Ba4N2FBr (R-3m)
functional: vdW-DF2
computed widest gap near the Fermi level: 0.985 eV
computed gap between filled and empty levels: 0.985 eV

wolframite-type MgWO4 (P2/c), Hf substituting for W, 1 in 8
functional: hybrid DFT (HSE06)
computed widest gap near the Fermi level: 2.530 eV
computed gap between filled and empty levels: 2.070 eV
net spin moment of the cell: 2 μB
largest spin moment on one atom: 0.813 μB
expt.: undoped MgWO4 (wolframite, monoclinic, P2/c): band gap 4.06 eV

YWN3 (R3c)
functional: r2SCAN50
computed widest gap near the Fermi level: 5.175 eV
computed gap between filled and empty levels: 5.175 eV

GeSiO4 (I-4), Ge-site Sn, 1 out of 5
functional: hybrid DFT (HSE06)
computed widest gap near the Fermi level: 6.166 eV
computed gap between filled and empty levels: 6.166 eV

SrSnGeO5 (C2/c)
functional: sX-LDA
computed widest gap near the Fermi level: 4.150 eV
computed gap between filled and empty levels: 4.150 eV

Pb2Bi2S3Po2 (P-3m1), neutral He at an interstitial site, supercell of 36 atoms
functional: DSH
computed widest gap near the Fermi level: 0.603 eV
computed gap between filled and empty levels: 0.603 eV

InAl2Sb3 (Pm), neutral Sb on the In site (site 2 of 2), supercell of 48 atoms
functional: CAM-B3LYP
remark: doubtful
computed widest gap near the Fermi level: 2.747 eV

CdZn2S2Te (Imm2)
functional: HISS
computed widest gap near the Fermi level: 1.908 eV
computed gap between filled and empty levels: 1.908 eV

Ga5Al2N7 (Imm2), N-site As (site 4 of 4), 7.14% As-doped
functional: HISS
computed widest gap near the Fermi level: 2.732 eV
computed gap between filled and empty levels: 2.732 eV

Ba2V3O9 (P21), Mo substituting for V (site 2 of 3), 1 in 6
functional: hybrid DFT (HSE06)
remark: doubtful: the run may have ended in a false, metastable or unconverged electronic or spin state
computed widest gap near the Fermi level: 1.480 eV
computed gap between filled and empty levels: 0.000 eV
largest spin moment on one atom: 1.264 μB

Mg2Hg2ZnS5 (Cm), S-site Te (next to 2 Hg, 1 Mg and 1 Zn), 1 out of 15
functional: hybrid DFT (HSE06)
computed widest gap near the Fermi level: 1.889 eV
computed gap between filled and empty levels: 1.889 eV

SrCF (C2/m), Si substituting for C, 1 in 8
functional: hybrid DFT (HSE06)
computed widest gap near the Fermi level: 3.191 eV
computed gap between filled and empty levels: 3.191 eV